Computed values

| Compound | Symmetry | Case | Functional | Remark | Mean atomic volume [Å³ per atom] | observed |
|---|---|---|---|---|---|---|
| MgPd2Zn | P4/mmm | P4/mmm order with 67% unlike pairs | r2SCAN meta-GGA | - | 14.6 | - |
| rock salt calcium oxide | - | uniaxial strain ∥ [110]: -1.2% | r2SCAN+rVV10 | - | 13.7 | unstrained CaO (Fm-3m): volume 13.95 Å³/atom (298 K, diffraction) |
| TiSnPt2S8 | C2/m | - | r2SCAN meta-GGA | - | 21.1 | - |
| W3Ti2Si2C7 | R3m, rhombohedral | under an applied pressure of 1.5 GPa | GGA-PBEsol | - | 12.0 | - |
| Sn5C4O | Immm, orthorhombic | (001)-plane biaxial strain: -3% | HSE06 hybrid DFT | - | 13.2 | - |
| B2AsP | P-4m2, tetragonal | - | GFN1-xTB (tight binding) | - | 12.5 | - |
| Co3Ge2S2 | R-3m | - | DFT-LDA | - | 12.9 | - |
| W2Ru4IrPt | C2, monoclinic | C2-type ordering | r2SCAN meta-GGA | - | 14.2 | - |
| Ni5CuAl4 | P4/mmm, tetragonal | - | HSE06 hybrid DFT | - | 11.6 | - |
| mercury telluride | F-43m, cubic | (110)-plane biaxial strain: -2% | DFT-LDA | - | 33.0 | unstrained HgTe (F-43m): volume 34.01 Å³/atom (diffraction) |
| Ca5Cd | C2/m, monoclinic | - | HSEsol | doubtful: it relaxed to a cell whose proportions differ from the given one's by over 8% | 37.8 | - |
| Mn4Ni3Al | Immm, orthorhombic | - | MACE-MPA-0 (machine-learned potential) | doubtful: it relaxed to a cell whose proportions differ from the given one's by over 8% | 11.6 | - |
| CClN | I4mm, tetragonal | - | SevenNet-0+D3(BJ) (machine-learned potential) | - | 23.9 | CClN (Pmmn): volume 21.63 Å³/atom (diffraction) |
| Ga2PN | Amm2, orthorhombic | - | rev-vdW-DF2 | - | 17.0 | - |
| Fe5Ga2Ge | I4/mmm | - | GGA-PBEsol | - | 11.4 | - |
| Si5Ge4Sn | Imm2, orthorhombic | under an applied pressure of 6 GPa | PET-OMat-S (machine-learned potential) | - | 21.4 | - |